Calculated properties

rSCAN predicts that KIrSe2 (space group R-3m) (remark: doubtful: it includes the strain energy of another functional's geometry) has a formation energy of -0.76 eV/atom.
r²SCAN-L predicts that monoclinic ordered CuZn0.5Cd0.5VO4 (space group C2/m, #12) has a formation energy of -1.79 eV/atom.
PBEsol gives brownmillerite In2Sr2O5 (+2.4% equibiaxial strain in (100)) (remark: without LO-TO splitting) a highest zone-center phonon of 615 cm-1.
r2SCAN gives tetragonal PtTiO4 (space group I41md, #109) a lattice constant a of 6.497 Å, a lattice constant c of 6.086 Å, a density of 7.936 g/cm³ and a mean distance to the nearest neighbour of 1.947 Å.
HSE06 gives tetragonal GaIr2Sr2Si (space group P4mm, #99) (fixed Sr2Ir2GaGe cell) a calculated band gap of 0.00 eV.
SevenNet-0 (machine-learned potential) predicts that trigonal BiPbPtO6 (space group P312, #149) (+1.2% equibiaxial strain in (0001)) has an energy relative to the unstrained cell of 2.220 meV/atom and a mean in-plane stress, positive in tension of 1.935 GPa.
HSE06 predicts that tetragonal MgCsRbBrCl3 (space group I4mm, #107) (+3% equibiaxial strain in (001)) has a lattice constant a of 5.240 Å, a lattice constant c of 16.99 Å, a density of 3.054 g/cm³, a mean distance to the nearest neighbour of 2.827 Å, a shortest distance from Mg to its first shell of neighbours of 2.438 Å and a longest distance from Mg to its first shell of neighbours of 2.649 Å.
r2SCAN gives trigonal SnSrF6 (space group P312, #149) (sheared by +5.4% between the [11-20] and [1-100] axes) a lowest optical phonon at the zone centre (negative if imaginary) of 48.62 cm⁻¹, a mean electronic relative permittivity of 1.975 and a long-wavelength refractive index (mean over directions) of 1.405.
PBEsol gives hexagonal ordered ScTe0.5S0.5 (space group P63/mmc, #194) an elastic constant C33 of 158.9 GPa, an elastic constant C44 of 79.56 GPa, a Poisson's ratio (Hill average) of 0.251, a longitudinal speed of sound in a polycrystal of 5.619 km/s, a transverse speed of sound in a polycrystal of 3.239 km/s and an elastic Debye temperature of 393.1 K.
HSE06 predicts that orthorhombic ordered Ge0.6Si0.4 (space group Imm2, #44) has a volume of 21.7 Å³/atom.
r²SCAN+rVV10 gives cubic MnYF6 (space group Fm-3m, #225) a calculated band gap of 0.00 eV.
PET-MAD-S 1.6+D3(BJ) (machine-learned potential) gives monoclinic Li3Fr2Br5 (space group C2/m, #12) a volume of 31.4 Å³/atom.
PBEsol predicts that rhombohedral Al4MgAs4Se (space group R3m, #160) has a volume of 23.4 Å³/atom.
HSE06 predicts that tetragonal CuNiCo (space group P4mm, #99) has a formation energy of -0.02 eV/atom.
PBEsol gives rhombohedral Mg2BaP2O8 (space group R-3, #148) a hole mass (harmonic mean over directions) of 2.064 m_e, a shear modulus (Hill average) of 52.02 GPa, a Young's modulus (Hill average) of 126.1 GPa, an elastic constant C11 of 206.6 GPa and an elastic constant C12 of 64.18 GPa.
r2SCAN predicts that orthorhombic NiSi (space group Pmmn, #59) (sheared by +4.5% between the [010] and [100] axes) has a density of states within about 0.2 eV of the Fermi level of 0.264 states/eV per atom, a mean Fermi velocity of 5.897 10⁵ m/s, an energy relative to the unstrained cell of 9.015 meV/atom and a shear stress of 5.706 GPa.
LDA gives orthorhombic AgNaS (space group Cmme, #67) a volume of 22.5 Å³/atom.
HSE12s gives monoclinic Ni3CoLa4Ca2 (space group Cm, #8) (biaxially strained by +2% in the (001) plane, cell otherwise fixed) a density of states within about 0.2 eV of the Fermi level of 0.763 states/eV per atom, an energy relative to the unstrained cell of 6.754 meV/atom and a mean in-plane stress, positive in tension of 1.881 GPa.
In the lab, unstrained BeO (P63mc) shows a volume of 6.90 Å³/atom (diffraction). MS-B86bl gives α-BeO (-1% equibiaxial strain in (10-10)) a volume of 6.9 Å³/atom.
PBEsol gives Ruddlesden-Popper ZrBa2O4 (+2% [100] uniaxial strain) an energy relative to the unstrained cell of 3.737 meV/atom and a uniaxial stress, positive in tension of 3.700 GPa.
PBEsol gives monoclinic Mo3TaTi2 (space group P2/m, #10) a density of states within about 0.2 eV of the Fermi level of 1.165 states/eV per atom, a shear modulus (Hill average) of 55.78 GPa, a Young's modulus (Hill average) of 153.4 GPa, a Drude plasma energy (mean over directions) of 6.223 eV, a resistivity times mean free path, ρλ (mean over directions) of 6.277 10⁻¹⁶ Ω m² and a Poisson's ratio (Hill average) of 0.376.
As measured, unstrained GeSe2 (amorphous) has an optical gap of 2.18 eV (298 K, Tauc gap). HSE06 predicts that GeSe2 (space group Pa-3) (on the lattice of PbSe2) has a calculated band gap of 0.97 eV.
LDA predicts that tetragonal GaNi2Pd (space group P4/mmm, #123) has a formation energy of -0.35 eV/atom.
HSE06 predicts that tetragonal Bi2TmO4Br (space group P4/mmm, #123) (+0.75% equibiaxial strain in (001)) has a calculated band gap of 0.00 eV.
In the lab, CdP2 (phase not stated) shows a band gap of 2.02 eV. BEEF-vdW predicts that orthorhombic CdP2 has a calculated band gap of 1.48 eV.
r2SCAN gives Mg2YAg (space group F-43m) a volume of 22.2 Å³/atom.
TASK predicts that monoclinic PtSnTiSe6 (space group Cm, #8) (remark: doubtful) has an electron effective mass of 1.41 m_e.
HSE06 gives monoclinic AlGa4As3N2 (space group C2, #5) (external pressure of 12 GPa) (remark: without LO-TO splitting) a highest zone-center phonon of 689 cm-1.
r2SCAN predicts that NiWB2 (space group Pm) has a calculated band gap of 0.00 eV.
MACE-MPA-0 (machine-learned potential) gives tetragonal ordered In0.2Al0.8Sb (space group I-4, #82) a bulk modulus of 49 GPa.
In experiments on unstrained Bi3Ba2 (Immm), the volume is 38.43 Å³/atom (293 K, diffraction). r²SCAN+D3(BJ) predicts that orthorhombic Bi3Ba2 (space group Immm, #71) (+1% equibiaxial strain in (001)) has a volume of 39.1 Å³/atom.
HSE06 gives tetragonal In2RhAu (space group P4/mmm, #123) a lowest optical phonon at the zone centre (negative if imaginary) of 25.79 cm⁻¹.